{"compound": "tetragonal Sc2FeGe4Sn2", "space_group": "I4/mmm", "method": "r2SCAN meta-GGA", "ΔEf [eV/atom]": -0.17}
{"compound": "tetragonal La2VAlO6", "space_group": "P4/mmm", "method": "LAK", "remark": "doubtful: it includes the strain energy of another functional's geometry", "ΔEf [eV/atom]": -3.48}
{"compound": "rhombohedral Hf5In2N3", "space_group": "R-3m", "method": "DFT (PBEsol)", "ΔEf [eV/atom]": -1.33}
{"compound": "tetragonal BaPbIrGe2", "space_group": "I4mm", "method": "SevenNet-l3i5 (machine-learned potential)", "ΔEf [eV/atom]": -0.38}
{"compound": "orthorhombic ZrTiTa2Nb4Ge4", "space_group": "Pmm2", "method": "MACE-MPA-0 (machine-learned potential)", "ΔEf [eV/atom]": -0.45}
{"compound": "MnFe3Te4", "space_group": "P-42m", "method": "DFT (PBEsol)", "ΔEf [eV/atom]": 0.09}
{"compound": "tetragonal CaCdMo2O8", "space_group": "I-4", "method": "vdW-DF-C09", "remark": "doubtful: it includes the strain energy of another functional's geometry", "ΔEf [eV/atom]": -2.37}
{"compound": "SnS", "space_group": "Imm2", "method": "PET-MAD-S 1.6 (machine-learned potential)", "remark": "doubtful: it includes the strain energy of another functional's geometry", "ΔEf [eV/atom]": -0.47, "experiment": "SnS (Pnma): formation enthalpy -100 kJ/mol (298 K)"}
{"compound": "orthorhombic GeCSn6", "space_group": "Cmm2", "method": "HSE06 hybrid DFT", "remark": "doubtful: it includes the strain energy of another functional's geometry", "ΔEf [eV/atom]": 0.54}
{"compound": "monoclinic Sr2HfZrSb4", "space_group": "P2/m", "method": "r2SCAN meta-GGA", "ΔEf [eV/atom]": -0.96}
{"compound": "monoclinic La2Fe2Al2C", "space_group": "C2/m", "method": "MS0", "remark": "doubtful: it includes the strain energy of another functional's geometry", "ΔEf [eV/atom]": -0.20}
{"compound": "Sc2TiP3", "space_group": "P-3m1", "method": "RPA@r²SCAN", "ΔEf [eV/atom]": -1.46}
{"compound": "Fe2ZrGe2", "space_group": "I4/mmm", "method": "DFT (PBEsol)", "ΔEf [eV/atom]": -0.42}
{"compound": "trigonal K2AgF3", "space_group": "P-3m1", "method": "r2SCAN meta-GGA", "ΔEf [eV/atom]": -2.33}
{"compound": "tetragonal K2SnCl4I2", "space_group": "I4/mmm", "method": "r2SCAN meta-GGA", "ΔEf [eV/atom]": -1.48}
{"compound": "monoclinic Sr4N4ClF", "space_group": "C2", "method": "SevenNet-l3i5 (machine-learned potential)", "ΔEf [eV/atom]": -1.36}
{"compound": "RhCu", "space_group": "I41/amd", "method": "DFT-LDA", "remark": "doubtful: it includes the strain energy of another functional's geometry", "ΔEf [eV/atom]": 0.11}
{"compound": "tetragonal Ni4Cu3", "space_group": "I4/mmm", "method": "r2SCAN meta-GGA", "remark": "doubtful", "ΔEf [eV/atom]": 0.10}
{"compound": "monoclinic Sc4AlSiNO8", "space_group": "P21/c", "method": "MACE-MPA-0 (machine-learned potential)", "ΔEf [eV/atom]": -3.22}
{"compound": "orthorhombic CsRbHg4As2", "space_group": "Pmm2", "method": "SG4", "ΔEf [eV/atom]": -0.09}
{"compound": "In2Ga2GeO8", "space_group": "C2/m", "method": "PBEsol+D3(BJ)", "remark": "doubtful: it includes the strain energy of another functional's geometry", "ΔEf [eV/atom]": -1.75}
{"compound": "trigonal Ni7Pt2", "space_group": "P-31m", "method": "GAM", "ΔEf [eV/atom]": 0.00}
{"compound": "Mo3Ru2Cu3", "space_group": "R32", "method": "MACE-MPA-0 (machine-learned potential)", "ΔEf [eV/atom]": 0.25}
{"compound": "monoclinic VCl3", "space_group": "C2/m", "method": "HSE06+D3(BJ)", "remark": "doubtful: it includes the strain energy of another functional's geometry", "ΔEf [eV/atom]": -1.70, "experiment": "VCl3 (R-3): formation enthalpy -580.8 kJ/mol (298 K, standard value quoted from the CRC Handbook)"}